DFT results

Formula & Symmetry & experiment & Method & Remark & ΔH$_f$ [eV atom⁻¹] \\
\hline
tetragonal Ag$_2$B & P4$_2$/mnm, no. 136 & - & PBE+D3(BJ) & doubtful: it includes the strain energy of another functional's geometry & 0.83 \\
trigonal C$_7$Si$_5$ & P3m1, no. 156 & - & SCAN & doubtful: it includes the strain energy of another functional's geometry & 0.51 \\
Cu2CoSnS4 & I-42m & - & r2SCAN & doubtful: it includes the strain energy of another functional's geometry & -0.48 \\
trigonal strontium disilicide (SrSi$_2$) & P$\bar{3}$m1, no. 164 & SrSi2 (I41/amd): formation enthalpy -120.9 kJ/mol (298 K, Knudsen effusion mass spectrometry and weight loss) & MACE-MPA-0 (machine-learned potential) & - & -0.37 \\